DFT results

## Tl2Co4O7 in Imm2, no. 44
r²SCAN+U results
volume: 14 Å³ per atom

## CuHgAlI6 in C2, no. 5
r²SCAN+rVV10 results
volume: 42 Å³ per atom

## boron oxide (B2O3) in C2, no. 5
DFT (PBE) results
volume: 29 Å³ per atom
experimental value: B2O3 (P3121): volume 9.05 Å³/atom (diffraction)

## Ba4BeHgAs4 in C2/m, no. 12
r²SCAN+rVV10 results
magnetic moment: 0.0 μB per atom

## ordered In0.5Al1.5Te3 in Cm, no. 8
DFT (r2SCAN) results
magnetic moment: 0.0 μB per atom

## La2Co7O2S8 in P-4m2, no. 115
DFT (r2SCAN) results
formation energy: -1.2 eV per atom

## zirconium monotelluride (ZrTe) in P63/mmc, no. 194
DFT (r2SCAN) results
density: 7.51 g/cm³
cohesive energy: 4.96 eV/atom
states at Fermi level: 0.34 per eV per atom

## K2MnCrSe4 in I-4, no. 82
DFT (PBE) results
density: 3.46 g/cm³
energy above competing phases: 101 meV/atom
cohesive energy: 3.25 eV/atom
states at Fermi level: 0.06 per eV per atom